Calculations on rhombohedral Pb3 S4 Zn1 in R-3m with PET-MAD-S 1.6 (machine-learned potential) yield a lowest zone-center optical phonon frequency (negative if imaginary) of 19.12 1/cm.
With WC, we obtain for a 2D sheet of O1 Sn1 (uniaxial strain of -0.5% parallel to the shortest primitive vector) a calculated bandgap energy of 3.03 eV.
With SCAN, we obtain for tetragonal Bi1 Fe4 P1 in P4mm (remark: doubtful: it includes the strain energy of another functional's geometry) an E_f of 0.17 eV per atom.
With DFT-LDA, we obtain for tetragonal Ca1 Ge1 H1 Ni1 in P4/nmm (-0.5% equibiaxial strain in (100)) a DOS within ~0.2 eV of EF of 0.359 states/eV per atom.
Calculations on monoclinic Al1 Cu1 Sb4 Te8 in C2/m (-1% uniaxial strain parallel to [010]) with rev-vdW-DF2 yield an E_strained − E_unstrained of 0.403 meV/atom and an applied uniaxial stress (σ > 0 for tension) of -0.469 GPa.
With DFT (PBE), we obtain for orthorhombic Ag2 Mg1 S4 Si1 in Pmn21 a compression modulus of 55 GPa.
Calculations on trigonal Hf2 Zr1 in P-3m1 (at a pressure of 1 GPa) with PET-OMat-S (machine-learned potential) yield a volume per atom of 22.5 Å^3/atom.
Calculations on trigonal Al1 Cu2 Ga1 O4 in P-3m1 (-1% uniaxial strain parallel to [11-20]) with DFT-LDA yield a volume per atom of 10.1 Å^3/atom.
Calculations on a 2D sheet of Hf1 S2 Se6 Sn3 (-1.5% in-plane biaxial strain) with DFT (r2SCAN) yield an average electron effective mass of 0.31 m_0.
Calculations on Sc2GaN3 in C2/m (-3% uniaxial strain along [100], other dimensions held) with DFT (PBE) (remark: doubtful) yield an average electron effective mass of 0.36 m_0.
With PET-OMat-S (machine-learned potential), we obtain for trigonal Cr1 N3 Ti1 W1 in P-3m1 a compression modulus of 287 GPa.
Calculations on trigonal As2 Ca1 Cd2 in P-3m1 (-1.5% equibiaxial strain in (0001)) with DFT (r2SCAN) yield an orientationally averaged effective hole mass (harmonic average) of 0.146 m_0, an E_strained − E_unstrained of 4.816 meV/atom and a mean in-plane stress (negative in compression) of -2.051 GPa.
Calculations on tetragonal Al1 In2 P1 Sb2 in I-4m2 with DFT (PBEsol) yield a Voigt–Reuss–Hill shear modulus of 26.39 GPa, a Young's modulus (Voigt–Reuss–Hill average) of 67.87 GPa, an elastic modulus C11 of 94.01 GPa, an elastic modulus C12 of 23.83 GPa and an elastic modulus C13 of 40.74 GPa.
Calculations on rhombohedral Al1 Bi3 O6 in R3 (+1.5% equibiaxial strain in (0001)) with WC yield a calculated minimum direct band gap of 2.323 eV.
With PBE+D3(BJ), we obtain for monoclinic Bi1 P2 in P21/m a volume per atom of 21.5 Å^3/atom.
With DFT (r2SCAN), we obtain for cubic perovskite RbPbCl3 a calculated bandgap energy of 2.45 eV.
With DFT (PBE), we obtain for Ti3CoSi8 in Pm-3m an E_f of -0.11 eV per atom.
Calculations on hexagonal Ge1 N2 Tl1 in P63/mmc (at a pressure of 6 GPa) with LAK yield a DOS within ~0.2 eV of EF of 0.330 states/eV per atom.
With DFT (PBE), we obtain for NaAsF6 in R-3 (remark: doubtful) an orientationally averaged effective hole mass (harmonic average) of 5.449 m_0.
Calculations on tetragonal Ir1 O2 in P42/mnm (-1% uniaxial strain parallel to [110]) with PET-OMat-S (machine-learned potential) yield an E_strained − E_unstrained of 1.368 meV/atom and an applied uniaxial stress (σ > 0 for tension) of -4.057 GPa.
Calculations on cubic AlAs ([001] axis strained by +4.5%, remaining dimensions unchanged) with DFT (PBE) yield a mean nearest-neighbor separation of 2.521 Å, a smallest first-neighbour distance of aluminum of 2.521 Å and a longest Al–X distance (X = first-shell neighbor) of 2.521 Å.
With SevenNet-0 (machine-learned potential), we obtain for orthorhombic Cd1 O4 Sn1 Zn1 in Pmma (+0.8% equibiaxial strain in (001)) a volume per atom of 13.5 Å^3/atom.
Calculations on hexagonal B3 Ru7 in P63mc with DFT-LDA yield a DOS within ~0.4 eV of EF of 0.868 states/eV per atom.
When unstrained ZrO2 (P42/nmc) is measured, the volume is 11.13 Å³/atom (diffraction). With PET-OMat-S (machine-learned potential), we obtain for tetragonal ZrO2 (-1.5% uniaxial strain parallel to [001]) a volume per atom of 11.4 Å^3/atom.